Experiment gives Pb (Fm-3m) a volume of 30.33 Å³/atom (diffraction). r²SCAN predicts that Pb (Im$\bar{3}$m, #229) has a cell volume per atom of 31.1 A^3/atom.

GGA-PBEsol gives the cobalt aluminum silicide Co$_2$AlSi (Fm$\bar{3}$m, #225) (magnetic ordering: ferromagnetic) a DOS near E$_F$ (about ±0.4 eV) of 0.501 states/eV per atom, a spin polarisation in the vicinity of the Fermi level of 11.69 % and a highest spin magnetic moment among all atomic sites of 0.590 Bohr magnetons.

In experiments on Fe (Im-3m), the volume is 11.64 Å³/atom (10 K, diffraction). TM predicts that hcp Fe (P63/mmc) has a cell volume per atom of 9.9 A^3/atom.

PBE0-1/3 predicts that Ba4Au2SbP (P2/m) (on the lattice of Ba4Au2AsP) (remark: doubtful) has a calculated band gap of 1.47 eV.

HSE12 gives the hafnium silicide Hf$_2$Si (I4/mcm, #140) a calculated band gap of 0.00 eV.

rVV10 gives C$_{10}$H$_4$Br$_4$N$_2$ (Cc, #9) (under an applied pressure of 2 GPa) (remark: without LO-TO splitting) a highest phonon wavenumber at q = 0 (without LO–TO splitting) of 3151 cm⁻¹.

r²SCAN predicts that the cesium technetium fluoride CsTcF$_6$ (R$\bar{3}$m, #166) (+1.5% (0001) biaxial strain) has a strain component in the direction normal to (0001) of -1.292 %.

r²SCAN predicts that Ru$_8$Mn$_4$SbAs$_3$ (Pm$\bar{3}$m, #221) (uniaxial [001] strain of -1.5%) has a DOS near E$_F$ (about ±0.4 eV) of 0.515 states/eV per atom, a spin polarisation in the vicinity of the Fermi level of 88.26 %, a highest spin magnetic moment among all atomic sites of 3.720 Bohr magnetons, a total energy per atom referenced to zero strain of 2.553 meV per atom and a σ (uniaxial, tension positive) of -3.910 GPa.

HSE gives Pb5S3Se2 (Immm) (remark: doubtful: it includes the strain energy of another functional's geometry) an enthalpy of formation of -0.57 eV atom⁻¹.

TM predicts that intermetallic MoCu$_3$ (P6$_3$/mmc, #194) has a DOS near E$_F$ (about ±0.2 eV) of 0.779 states/eV per atom.

r²SCAN gives the thallium telluride Tl$_2$Te (P$\bar{3}$m1, #164) a density of 8.163 g/cm3, a mean distance to the closest neighbouring atom of 3.248 Å, a unit-cell parameter a of 4.831 Å, a c-axis lattice parameter of 5.398 Å and an average nearest-neighbor distance at the 6-coordinate Te site of 3.248 Å.

DFT-LDA predicts that C$_4$O$_2$S$_4$ (P2$_1$/c, #14) (under an applied pressure of 0.5 GPa) has a calculated smallest valence-to-conduction band gap at the same k-point of 2.446 eV.

In the lab, CdSe (F-43m) shows a Young's modulus of 53 GPa (film, on GaSb (211)B substrate, nanoindentation). In the lab, CdSe (P63mc) shows a shear modulus of 15.3 GPa and a Poisson's ratio of 0.37. CHGNet 0.3.0 (machine-learned potential) gives zinc-blende CdSe (F$\bar{4}$3m, #216) an arithmetic mean of the Voigt and Reuss shear moduli of 13.63 GPa, a VRH-averaged elastic modulus E of 37.50 GPa, an elastic tensor component C$_{11}$ of 62.50 GPa, an elastic tensor component C$_{12}$ of 43.96 GPa, an elastic tensor component C$_{44}$ of 17.65 GPa and a polycrystalline Poisson's ratio ν (Hill average) of 0.375.

MS-PBEl predicts that the magnesium tin iodide MgSn$_2$I$_6$ (C2/m, #12) (with the lattice vectors of MgGe$_2$I$_6$) has a CBM effective mass of 0.52 mₑ.

GGA-PBEsol predicts that intermetallic Fe$_8$Co$_3$Pt$_2$Ni$_3$ (Amm2, #38) ((100)-plane biaxial strain: +1.6%, cell clamped out of plane) has a mean distance to the closest neighbouring atom of 2.521 Å, a minimum distance from Co to its nearest neighbors of 2.467 Å and a d$_{max}$ from Co to its first coordination shell of 2.606 Å.

GGA-PBEsol predicts that SrSnZnSb2 (Cmc21) has a calculated band gap of 0.00 eV.

GGA-PBEsol gives TiTaHfCo$_6$Si$_6$ (Fmm2, #42) a DOS near E$_F$ (about ±0.4 eV) of 0.564 states/eV per atom.

r²SCAN predicts that the magnesium cadmium zinc telluride MgCdZn$_4$Te$_6$ (P3m1, #156) has a cell volume per atom of 30.5 A^3/atom.

PET-OMat-S (machine-learned potential) predicts that Ca2MgAu2 (Immm) has a min. optical phonon freq. at Γ (imag. as negative) of 50.37 cm⁻¹.

r²SCAN gives CoCs$_5$SeO$_2$ (P4/mmm, #123) a K$_0$ of 21 GPa.

PBEsol+DMFT gives the rubidium lithium rhodium fluoride Rb$_2$LiRhF$_6$ (Fm$\bar{3}$m, #225) a largest local d moment surviving at long times in the paramagnet of 0.000 Bohr magnetons and a largest instantaneous d-shell moment m$_{inst}$ of 0.790 Bohr magnetons.

r²SCAN+D3(BJ) gives ReWMoNbSe$_8$ (Pmm2, #25) a d$_{max}$ from Se to its first coordination shell of 2.571 Å.

PET-OMat-S (machine-learned potential) gives the yttrium copper germanide Y$_2$CuGe$_6$ (Amm2, #38) (uniaxial [010] strain of -1%) a cell volume per atom of 19.7 A^3/atom.

rMS-RPBEl predicts that intermetallic Li$_4$Zn$_3$ (I4/mmm, #139) has a DOS near E$_F$ (about ±0.2 eV) of 0.333 states/eV per atom.

r²SCAN predicts that PbHg$_2$SiP$_4$ (I$\bar{4}$, #82) has a calculated smallest valence-to-conduction band gap at the same k-point of 0.169 eV.

PET-MAD-S 1.6 (machine-learned potential) gives Sc$_4$PAsBi$_2$ (Imma, #74) (ordering with C2/m symmetry, 46% of pairs unlike) a cell volume per atom of 23.0 A^3/atom.

HSE gives the magnesium cadmium telluride Mg$_2$Cd$_5$Te$_7$ (R3m, #160) (+1.5% (0001) biaxial strain) a calculated smallest valence-to-conduction band gap at the same k-point of 1.730 eV, a total energy per atom referenced to zero strain of 3.105 meV per atom and an average of the two in-plane principal stresses (tension taken as positive) of 1.047 GPa.

r²SCAN predicts that the silver calcium aluminum telluride AgCa$_2$AlTe$_4$ (I$\bar{4}$2m, #121) has a CBM effective mass of 0.23 mₑ.

r²SCAN+rVV10 gives C$_6$Al$_2$Cl$_{10}$N$_2$S$_4$ (P$\bar{1}$, #2) a calculated smallest valence-to-conduction band gap at the same k-point of 0.907 eV.

r²SCAN predicts that the strontium barium yttrium telluride SrBa$_2$YTe$_4$ (P2/m, #10) has a Debye temperature (elastic) of 204.7 K.

DFT-LDA predicts that CSi$_4$ (Imm2, #44) has a DOS near E$_F$ (about ±0.2 eV) of 0.056 states/eV per atom.

GGA-PBEsol predicts that Hf2Ir2Co2InAl (P-4m2) has an enthalpy of formation of -0.64 eV atom⁻¹.